Simulation summary

Ti₂N₂ClBr (Pmm2, no. 25) by LDA => calculated minimum vertical band gap 0.505 eV
hcp indium by GGA-PBE => a-axis length 3.391 angstrom, unit-cell parameter c 5.549 angstrom
α-beryllium iodide (Ibam, no. 72) by PBE+D3(BJ) => a-axis length 5.919 angstrom, unit-cell edge length b 11.25 angstrom, unit-cell parameter c 5.958 angstrom; vs measured: a = 6.025, b = 11.316, c = 6.035 Å (diffraction, on the paper's own axes)
MnCo₂Si, (110) thin film, ~8 Å thick, outermost Co replaced by Rh by optB86b-vdW => workfunction 4.91 eV